Calculated properties

DFT-r2SCAN run on Ti2N (dititanium nitride) (P-3m1), point defect Se_{N}, 1 in every 9 substituted finished: lattice parameter along the a axis = 3.058 Å, c lattice constant = 4.821 Å, average nearest-neighbor distance at the 6-coordinate dopant site = 2.347 Å, relative change in volume per atom = 5.459 %
DFT-PBEsol run on Al3W (Pmm2), point defect Ta_{W}, 1 in every 8 substituted finished: DOS near EF (about ±0.4 eV) = 0.352 states/eV per atom
HISS run on Ag4SiSe4 (Cm), (010) surface, 4.4 Å film finished: ionisation energy = 6.01 eV
DFT-HSE06 run on Ba2CuPt (R3m), point defect K_{Ba} (site 1 of 2), 1 in every 14 substituted finished: DOS near EF (about ±0.4 eV) = 0.563 states/eV per atom
DFT-PBEsol run on L12 Ni3Fe (Pm-3m), Al substituting for Ni, 1 in 24 (remark: doubtful) finished: total spin moment per cell = 36.1 μ_B
DFT-r2SCAN run on CuInS2 (copper indium disulfide) (R3m), (11-20) face, film thickness 3.9 Å finished: surface energy γ = 0.34 J/m²
r2SCAN+SOC run on Y2AgSe (Cmcm), (110) surface, 3.9 Å film finished: DOS near EF (about ±0.2 eV) = 1.070 states/eV per atom
DFT-r2SCAN run on Cr2Ni13 (P-1) finished: lattice parameter along the a axis = 4.260 Å, lattice parameter b = 6.011 Å, c lattice constant = 6.483 Å
DFT-r2SCAN run on Au2IrSc (P4/mmm), neutral point defect Au_{Ir}, 32-atom simulation cell finished: DOS near EF (about ±0.4 eV) = 0.282 states/eV per atom
DFT-HSE06 run on Ge3MoPt2 (Pmc21), neutral point defect Va_{Pt} (10-fold site), 24-atom supercell, referenced to the pure elements (remark: doubtful: it includes the strain energy of another functional's geometry) finished: E_form = 2.08 eV
DFT-r2SCAN run on Au5In2Sb2 (P-3m1) finished: DOS near EF (about ±0.2 eV) = 0.406 states/eV per atom
DFT-HSE06 run on BaSO4 (barium sulphate) (Pnma) finished: mean atomic volume = 14.7 A^3/atom [measured: volume 14.45 Å³/atom (diffraction)]